Calculated properties

niobium pentoxide [Pmmn, orthorhombic] / DFT-PBEsol / calculated bandgap energy 2.18 eV [observed: Nb2O5 (phase not stated): band gap 3.4 eV (n-type)]
Heusler TiFe₂Sn(110) surface, 8.4 Å thick film / WC (remark: doubtful) / calculated bandgap energy 0.00 eV
TiZrCN(110) surface [P4/mmm, tetragonal], 6.7 Å thick film / DFT (LDA) / calculated bandgap energy 0.00 eV
ordered W₀.₅Mo₀.₅S₀.₅Te₁.₅ [Pmc2₁, orthorhombic], two-dimensional crystal, 2-layer / PBE0@PBE / calculated bandgap energy 1.83 eV
ordered HfTe₁.₅Se₀.₅ [P3m1, trigonal] / DFT (LDA) / calculated bandgap energy 0.00 eV
Zn₂BVAs₄(100) surface [I4̄, tetragonal], 13.4 Å thick film / DFT-PBEsol / calculated bandgap energy 0.00 eV
lithium aluminide, (110)-oriented film, approximately 11 Å thick, with Ag on the outermost Li sites / DFT-PBE / calculated bandgap energy 0.00 eV
zinc-blende cadmium oxide(110) surface, 10.8 Å thick film / rSCAN / calculated bandgap energy 0.66 eV [observed: bulk CdO (Fm-3m): optical gap 2.3 eV]
orthorhombic calcium chloride(010) surface [Pnnm, orthorhombic], 9.7 Å thick film / DFT-PBE / calculated bandgap energy 5.24 eV [observed: bulk CaCl2 (Pnnm): band gap 10.5 eV (single crystal, XPS and quantum yield)]
MnCoSi [Pnma], (001) surface, 10.2 Å film / DFT-PBEsol / calculated bandgap energy 0.00 eV
SrCu2S2 [I4/mmm], (100) surface, 11.2 Å film / r2SCAN0 / calculated bandgap energy 1.83 eV
HfZrSn2O8 [P-1] / optB88-vdW / calculated bandgap energy 2.72 eV
β-NaFeO2-type magnesium silicon nitride / PBE0@PBE / calculated bandgap energy 6.19 eV [observed: band gap 5.6 eV (X-ray emission and absorption)]
ScCl3 [R-3], sheet, 1 layer / GLLB-SC / calculated bandgap energy 6.66 eV
silver aluminate [C2/m, monoclinic] / PBE0 / calculated bandgap energy 3.13 eV [observed: AgAlO2 (Pna21): band gap 2.83 eV]
CdZn3O4 [P3m1], (11-20) surface, 6.6 Å film / HSEsol / calculated bandgap energy 2.57 eV [observed: CdZn3O4 (alloy, P63mc): band gap 2.46 eV (film, near-band-edge luminescence)]
tetragonal lanthanum dicarbide(001) surface [I4/mmm, tetragonal], 6.5 Å thick film / DFT (LDA) / calculated bandgap energy 0.00 eV [observed: bulk LaC2 (I4/mmm): band gap 0 eV (a metal, no gap)]
ordered Ta₀.₅Nb₀.₅ReSi₄ [P1̄, triclinic] / LAK / calculated bandgap energy 0.00 eV
CdHgS2 [P3m1], (11-20) surface, 8.4 Å film / HSE06@PBE / calculated bandgap energy 2.15 eV
ScGaIn2O6 [R3] / DFT-PBEsol / calculated bandgap energy 2.45 eV
α-cristobalite germanium dioxide(001) surface, 18.0 Å thick film / HSE06@PBE / calculated bandgap energy 4.11 eV [observed: bulk GeO2 (rutile, P42/mnm): band gap 4.68 eV]
ordered AlSb₀.₂₅As₀.₇₅ [P4̄3m, cubic] / DFT (LDA) / calculated bandgap energy 0.77 eV
lanthanum hexaboride(111) surface [Pm3̄m, cubic], 9.5 Å thick film / DFT-PBEsol / calculated bandgap energy 0.00 eV
ordered SrSe₀.₅S₀.₅(110) surface [P4/mmm, tetragonal], 9.3 Å thick film / HSE06@PBE / calculated bandgap energy 3.48 eV
B20 RuGe [P2₁3, cubic] / revPBE (remark: doubtful: the gap is so narrow that the bands may be crossed or inverted) / calculated bandgap energy 0.13 eV [observed: band gap 0.15 eV (B20 cubic, ceramic, electrical resistivity)]
Hf₃Nb₂C₂N₃ [Imm2, orthorhombic] / DFT-PBE / calculated bandgap energy 0.00 eV
ordered Hf₀.₅Ti₀.₅O₂, (001)-oriented film, film thickness ~7 Å, plane indexed on the ordered lattice, Te replacing the outermost O atoms / optB86b-vdW+U / calculated bandgap energy 0.64 eV
chalcopyrite lithium gallium selenide / MS2 / calculated bandgap energy 2.69 eV [observed: band gap 3.4 eV (powder, optical band gap)]
ordered GaP₀.₂₅As₀.₇₅(112̄0) surface [R3m, rhombohedral], 10.1 Å thick film / HSE03 / calculated bandgap energy 1.33 eV [observed: GaP0.25As0.75 (alloy, F-43m): band gap 1.72 eV (film, photoluminescence)]
wolframite-type indium tantalate / hybrid DFT (HSE06) / calculated bandgap energy 5.30 eV
AuTlI₄ [P2₁/c, monoclinic], two-dimensional crystal, 1 ML / HSE06@PBE / calculated bandgap energy 1.37 eV
MgHg₂Te₃(100) surface [I4̄m2, tetragonal], 6.9 Å thick film / HSE06@PBE / calculated bandgap energy 1.69 eV